Simulation summary

orthorhombic KNbO₃, at p = 5 GPa | HSE06 hybrid DFT | calculated direct gap Eg,dir 4.270 eV
Hg₂CaGe [Fm3̄m, cubic] | HSEsol (remark: doubtful: the cell is unstable against strain in DFT) | arithmetic mean of the Voigt and Reuss shear moduli 6.19 GPa | modulus of elasticity (Hill average) 17.90 GPa | elastic tensor component C11 56.94 GPa | elastic tensor component C12 54.67 GPa | elastic tensor component C44 15.61 GPa | Poisson's ratio (Voigt–Reuss–Hill average) 0.446
Zr₂MnIr₂RhAl₂ [P4̄m2, tetragonal] | MACE-MPA-0 (machine-learned potential) | formation energy from the elements -0.76 eV atom⁻¹
C₆H₆N₄O₂ [P1̄, triclinic], at p = 6 GPa | DD-r²SCANH | calculated direct gap Eg,dir 5.167 eV
Ag₂CdSnTeS₂Se [Cm, monoclinic] | r2SCAN meta-GGA | average volume per atom 27.5 Å^3/atom
Co₂O₃ [Ia3̄, cubic] | MACE-MPA-0 (machine-learned potential) | average volume per atom 9.9 Å^3/atom
Cs₂SCl₄Br₂ [I4/mmm, tetragonal] | PET-OMat-S (machine-learned potential) | formation energy from the elements -1.14 eV atom⁻¹
Mn4FeRu3Ni4Al4 [P-43m], on the lattice of Mn4FeRu3Ni4Ga4 | AM05 | magnetic moment 1.00 μB/atom
C₁₂H₄Cl₄Se₂S₄ [P1̄, triclinic] | r²SCAN+rVV10 | theoretical density 2.359 g/cm^3 | mean NN distance 1.436 Å | lattice parameter along the a axis 7.149 Å | unit-cell edge length b 8.098 Å | c lattice constant 8.434 Å | average first-shell bond length around the Cl site 1.727 Å
K₂AgAuSe₂ [P6̄m2, hexagonal] | HSE06 hybrid DFT | arithmetic mean of the Voigt and Reuss shear moduli 15.09 GPa | modulus of elasticity (Hill average) 39.11 GPa | elastic tensor component C11 80.79 GPa | elastic tensor component C12 49.88 GPa | elastic tensor component C13 11.04 GPa | elastic tensor component C33 32.59 GPa
Sr₃Zn [P4/mmm, tetragonal], biaxially strained by +2% in the (001) plane | DFT (PBEsol) | average volume per atom 40.1 Å^3/atom
Pt₅Ni₄Ag [P4/mmm, tetragonal] | DFT (PBEsol) | magnetic moment 0.39 μB/atom
BaSr₄La₄ [I4/mmm, tetragonal] | DFT (PBEsol) | bulk modulus 18 GPa
Sc₂RhCoGa₄ [Amm2, orthorhombic] | DFT (PBEsol) | formation energy from the elements -0.68 eV atom⁻¹
Mn3Co3Ni2 [Immm], +3% biaxial strain in the (100) plane, other dimensions held | r2SCAN meta-GGA | magnetic moment 2.00 μB/atom
Sn5S4Se6 [C2/m] | DFT-LDA (remark: doubtful: it includes the strain energy of another functional's geometry) | formation energy from the elements -0.44 eV atom⁻¹
In₄PSb₃ [R3m, rhombohedral], -0.75% uniaxial strain parallel to [0001] | DFT (PBEsol) | density of electronic states g(E) within roughly 0.2 eV on either side of the Fermi level 0.053 states/eV per atom | strain energy Es 0.432 meV per atom | tension-positive uniaxial stress -0.565 GPa
C₁₄H₂₄Pb₂ [C2/m, monoclinic] | HSE06+D3 | average volume per atom 11.1 Å^3/atom
Ag₂HgSnSTe₃ [Cc, monoclinic] | PET-OMAD-S (machine-learned potential) | arithmetic mean of the Voigt and Reuss shear moduli 12.50 GPa | modulus of elasticity (Hill average) 34.23 GPa | Poisson's ratio (Voigt–Reuss–Hill average) 0.369 | longitudinal sound velocity vl (polycrystalline) 3.050 km/s | aggregate shear-wave velocity VS 1.389 km/s | ΘD (elastic) 149.3 K
HfRuFeGe [F4̄3m, cubic], keeping the TiRuFeGe lattice | r2SCAN meta-GGA | onset of the high-absorption region (α ≥ 10/μm) 1.216 eV | 589 nm reflectivity 51.07 % | refractive index at 589 nm 5.242 | extinction coefficient at 589 nm 1.972 | refractive index at 193 nm 2.099 | extinction coefficient at 193 nm 2.916
MgInF5 [Immm] | AM05 | formation energy from the elements -2.94 eV atom⁻¹
TiTa₂Mo₅ [I4/mmm, tetragonal], +0.8% uniaxial strain parallel to [110] | DFT-LDA | density of electronic states g(E) within roughly 0.2 eV on either side of the Fermi level 0.771 states/eV per atom
TiNbNi₂Al₄ [Pmm2, orthorhombic] | DFT (PBEsol) | density of electronic states g(E) within roughly 0.2 eV on either side of the Fermi level 0.704 states/eV per atom | arithmetic mean of the Voigt and Reuss shear moduli 49.31 GPa | modulus of elasticity (Hill average) 132.7 GPa | Poisson's ratio (Voigt–Reuss–Hill average) 0.345 | longitudinal sound velocity vl (polycrystalline) 6.242 km/s | aggregate shear-wave velocity VS 3.036 km/s
C₈H₁₂O₄ [P1̄, triclinic], at p = 6 GPa | DFT-LDA | conduction-band effective mass 2.88 m_0
Au₄InGaAl₂S₈ [Amm2, orthorhombic] | DFT (PBEsol) | formation energy from the elements -0.44 eV atom⁻¹
Co6SiGe3 [Cm], -3.6% uniaxial strain along [001], other dimensions held | PET-OMAD-S (machine-learned potential) | strain energy Es 17.01 meV per atom | tension-positive uniaxial stress -13.07 GPa
AgPbSeF [P4/nmm, tetragonal], biaxially strained by +2% in the (001) plane | r²SCAN+rVV10 | hole effective mass (harmonic mean over directions) 0.597 m_0
TiTa2Mo [F-43m] | r2SCAN meta-GGA | formation energy from the elements 0.01 eV atom⁻¹
LuScTa2O8 [P2], +0.75% biaxial strain in the (100) plane | DFT (PBEsol) (remark: doubtful) | hole effective mass (harmonic mean over directions) 2.038 m_0
Ca₇Bi₃O₂ [I4/mmm, tetragonal] | HISS | average volume per atom 25.4 Å^3/atom
Fe₂Mn₃Pt₂Ni [Pmm2, orthorhombic] | r2SCAN meta-GGA | density of electronic states g(E) within roughly 0.2 eV on either side of the Fermi level 0.904 states/eV per atom | spin polarization around the Fermi energy -26.22 % | max. atomic spin moment ms 3.425 Bohr magnetons
LaCuGa₃ [I4mm, tetragonal] | DFT (PBEsol) | average volume per atom 18.5 Å^3/atom [measured: volume 19.17 Å³/atom (293 K, diffraction)]